Calculations on CdGeP2 chalcopyrite with DFT-PBE yield an a-axis lattice constant of 5.801 Å and a c of 10.979 Å. When CdGeP2 (I-42d) is measured, a = 5.741, c = 10.775 Å. With rVV10, we obtain for CeB6 (Pm-3m) an a-axis lattice constant of 4.122 Å. When it is measured, a = 4.138 Å (cubic). With DFT (LDA), we obtain for Au2HfAl (Fm-3m) an a-axis lattice constant of 6.488 Å. In experiments on it, a = 6.55 Å (Cu2AlMn type, from two-phase alloy of this nominal composition, X-ray powder diffraction). With DFT-r2SCAN, we obtain for rock-salt MgS (Fm-3m, #225) an a-axis lattice constant of 5.196 Å. In the lab, it shows a = 5.2 Å (cubic, 298 K). With AM05, we obtain for δ-AlHO2 (Pmn2_1, #31) an a-axis lattice constant of 2.842 Å, a b of 4.198 Å and a c of 4.714 Å. Measurements on it find a = 2.83 Å (single crystal, 295 K, single-crystal X-ray diffraction, on the paper's own axes). Calculations on Ba3Gd2P4S16 (Pbcn, #60) with DFT-PBEsol yield an a-axis lattice constant of 18.936 Å, a b of 10.214 Å and a c of 12.554 Å. In the lab, it shows a = 19.127, b = 10.28, c = 12.648 Å (293 K, diffraction, on the paper's own axes). With vdW-DF2, we obtain for NbIr (P4/mmm) an a-axis lattice constant of 2.944 Å and a c of 3.979 Å. Experiment gives it a = 2.848, c = 3.859 Å (diffraction). Calculations on B2 RuTi with DFT-PBE yield an a-axis lattice constant of 3.081 Å. When it is measured, a = 3.06 Å (CsCl type).